CoNiGeSi (P2_1) by PBEsol (remark: doubtful: it includes the strain energy of another functional's geometry) => enthalpy of formation -0.42 eV/atom
CsRbH4P2O8 (Pm) by r²SCAN (remark: doubtful: it includes the strain energy of another functional's geometry) => enthalpy of formation -1.98 eV/atom
Ta2MoReS8 (tantalum molybdenum rhenium sulfide) (Cm) by vdW-DF (remark: doubtful: it includes the strain energy of another functional's geometry) => enthalpy of formation -0.98 eV/atom
TiNiSi2 (Pmmn) by PBEsol => enthalpy of formation -0.59 eV/atom
cadmium germanium nitride (R3m) by PBE => enthalpy of formation 0.34 eV/atom
intermetallic CsNa2 (P6_3/mmc) by LDA => enthalpy of formation -0.02 eV/atom
intermetallic Li3Al2 (R-3m) by PET-OMAD-S (machine-learned potential) => enthalpy of formation -0.18 eV/atom
In4ScAlN6 (indium scandium aluminum nitride) (P3m1) by PBEsol (remark: doubtful) => enthalpy of formation -0.47 eV/atom
Li4TaBiNbVO12 (R3) by WC (remark: doubtful: it includes the strain energy of another functional's geometry) => enthalpy of formation -2.22 eV/atom
Ba2SrHf3O9 (Cmmm) by MACE-MPA-0 (machine-learned potential) => enthalpy of formation -3.52 eV/atom
orthorhombic zinc chloride by SevenNet-l3i5 (machine-learned potential) (remark: doubtful: it relaxed to a cell whose proportions differ from the given one's by over 8%) => enthalpy of formation -1.19 eV/atom; vs measured: formation enthalpy -415.1 kJ/mol (at 298 K)
BiTaS2Se2 (Cm), ultrathin sheet, 1-layer by LDA (remark: doubtful: it includes the strain energy of another functional's geometry) => enthalpy of formation -0.47 eV/atom
CoPtNiAl3 (Amm2) by PBEsol => enthalpy of formation -0.73 eV/atom
Hf2TeSO10 (Pmc2_1) by RPBE (remark: doubtful: it includes the strain energy of another functional's geometry) => enthalpy of formation -1.87 eV/atom
L10 NiCu by LDA => enthalpy of formation 0.04 eV/atom
BaSrHf2O6 (barium strontium hafnium oxide) (Cmmm) by PBEsol => enthalpy of formation -3.39 eV/atom
Hf2Ti2NbC2N3 (Imm2) by LDA (remark: doubtful: it includes the strain energy of another functional's geometry) => enthalpy of formation -1.75 eV/atom
sodium lanthanum titanate (Cmmm) by r²SCAN => enthalpy of formation -3.31 eV/atom
Sb4SeS5 (Cm), sheet, 1 layer by PBE+D3(BJ) => enthalpy of formation -0.27 eV/atom
PtPdSi (platinum palladium silicide) (F-43m) by PBE => enthalpy of formation -0.68 eV/atom
Ti2CrMo3N6 (P-31m) by PBE => enthalpy of formation -0.84 eV/atom
HfTiS2Se2 (Cm) by PBE+D3(BJ) => enthalpy of formation -1.37 eV/atom
ordered WSe1.5S0.5 (Cm), ultrathin sheet, 1-layer by r²SCAN (remark: doubtful: it includes the strain energy of another functional's geometry) => enthalpy of formation -0.66 eV/atom
Hf2NbCN2 (Pmm2) by revPBE (remark: doubtful: it includes the strain energy of another functional's geometry) => enthalpy of formation -1.32 eV/atom
ordered GeS0.5Se0.5 (P2_1/m) by PET-OMat-S (machine-learned potential) (remark: doubtful: it includes the strain energy of another functional's geometry) => enthalpy of formation -0.23 eV/atom
ScInN2 (I41/amd) by RPBE (remark: doubtful: it includes the strain energy of another functional's geometry) => enthalpy of formation -0.56 eV/atom
PdCdO3 (palladium cadmium oxide) (Cc) by PBEsol (remark: doubtful) => enthalpy of formation -0.48 eV/atom
In5P4As (R3m) by LDA => enthalpy of formation -0.21 eV/atom
Cs2Y2Hg2SeS5 (Amm2) by PBEsol => enthalpy of formation -1.33 eV/atom
MgSn3O4 (magnesium tin oxide) (Pmm2), ultrathin sheet, 1-layer by r2SCAN+rVV10 (remark: doubtful: it includes the strain energy of another functional's geometry) => enthalpy of formation -1.65 eV/atom
ordered InSe0.5S0.5 (R3m) by PET-OMat-S (machine-learned potential) (remark: doubtful: it includes the strain energy of another functional's geometry) => enthalpy of formation -0.51 eV/atom
NbMo3S3Se2Te3 (Pm) by rev-vdW-DF2 => enthalpy of formation -0.65 eV/atom